DFT results

compound	space group	functional	volume [Å³ per atom]	expt.
LiSiC	P-3m1	DFT (r2SCAN)	12.5	-
SrTi₂O₅	Pmmn, #59	DFT (r2SCAN)	13.7	SrTi2O5 (Cmm2): volume 24.65 Å³/atom (diffraction)